Simulation summary

GGA-PBEsol run on rock-salt NdP, scandium-for-neodymium substitution, substitution level 1/16 (remark: doubtful) finished: total spin magnetic moment of the cell = 44.78 Bohr magnetons, maximum local spin moment = 3.008 Bohr magnetons
r2SCAN+D3(BJ)-ATM run on ordered CdS0.5Se0.5 (100) surface (space group Pmmn), 3.9 Å thick finished: ionisation energy = 5.52 eV
vdW-DF3-opt2 run on ordered InAs0.75Sb0.25 (space group Pmm2), tin-for-arsenic substitution (site 2 of 2), substitution level 1/12 (remark: doubtful: it includes the strain energy of another functional's geometry) finished: ΔE_sub = 1.09 eV
GGA-PBEsol run on ordered K0.2Na0.8I (space group I4/mmm) finished: hole conductivity effective mass (directional harmonic mean) = 0.872 m0
r²SCAN run on Ca3RhFeO6 (space group R-3c), neutral O vacancy, 44-atom cell finished: total spin magnetic moment of the cell = 20 Bohr magnetons, maximum local spin moment = 3.935 Bohr magnetons
PET-OMAD-S (machine-learned potential) run on ordered Mo0.5W0.5O3 (space group P4mm) finished: atomic volume = 13.9 Å³/atom
GGA-PBEsol run on KP (100) surface (space group P212121), 9.0 Å thick finished: surface energy per unit area = 0.42 J m-2
SCAN+rVV10 run on CCdN2 (space group C2/m) finished: atomic volume = 13.1 Å³/atom [expt.: CCdN2 (R-3m): volume = 13.10 Å³/atom (diffraction)]
vdW-DF3-opt1 run on AlB2P2As (space group C2), (100) surface, 10.3 Å film finished: ionisation energy = 5.00 eV
HSE run on BaLi3Nb4O12 (space group Im-3), neutral carbon interstitial defect, 40-atom cell, μ_i = μ_i(pure element) (remark: doubtful: it includes the strain energy of another functional's geometry) finished: defect formation energy = 4.23 eV
GGA-PBEsol run on Co3Pd2CuSe8 (space group R3m) finished: DOS within ~0.4 eV of E_F = 0.471 states/eV per atom
LDA run on G-phase Al12Mn, gallium-for-aluminum substitution, substitution level 1/24 finished: DOS within ~0.4 eV of E_F = 0.311 states/eV per atom
vdW-DF2 run on pyrite-type O2Sn, iridium-for-tin substitution, substitution level 1/8 finished: ΔE_sub = 2.60 eV
GGA-PBEsol run on KNb3O9Rb2 (space group P3m1) finished: bulk modulus B = 113 GPa
HSE run on AgInO8Se2 (space group C2/m), neutral oxygen vacancy defect (site 1 of 3), supercell of 36 atoms finished: largest displacement magnitude among host-lattice atoms = 0.619 Å
r²SCAN run on Al2Fe8Si (001) surface (space group C2/m), 10.6 Å thick finished: DOS within ~0.2 eV of E_F = 0.686 states/eV per atom, spin polarisation of the electronic states near the Fermi level = -39.15 %, maximum local spin moment = 2.843 Bohr magnetons
WC run on ReB2-type B2Ru (10-10) surface (space group P63/mmc), 10.0 Å thick (remark: doubtful: it includes the strain energy of another functional's geometry) finished: surface energy per unit area = 2.68 J m-2
HSE run on AsSSc (space group P4/nmm), neutral sulfur on the arsenic site, supercell of 48 atoms finished: computed E_gap (HOMO-LUMO) = 0.000 eV
GGA-PBEsol run on Ir5InAl4 (space group P4/mmm) finished: DOS within ~0.4 eV of E_F = 0.223 states/eV per atom
GGA-PBEsol run on IrV9 (100) surface (space group C2/m), 12.0 Å thick finished: E_vac − E_F = 3.89 eV
r2SCAN+D3(BJ) run on Ac2Br2Si (space group P-3m1), 2D form, 2 layers thick finished: ionisation energy = 4.74 eV
BLYP run on AuGaTe3 (010) surface (space group P-1), 19.2 Å thick (remark: doubtful: the gap is so narrow that the bands may be crossed or inverted) finished: computed band-gap energy = 0.10 eV
GGA-PBEsol run on Co2MoSi3 (space group R3m) (remark: doubtful: the gap is so narrow that the bands may be inverted) finished: effective mass of electrons = 1.41 m0
vdW-DF3-opt1 run on CaGe3 (100) surface (space group I4/mmm), 7.6 Å thick finished: DOS within ~0.2 eV of E_F = 0.418 states/eV per atom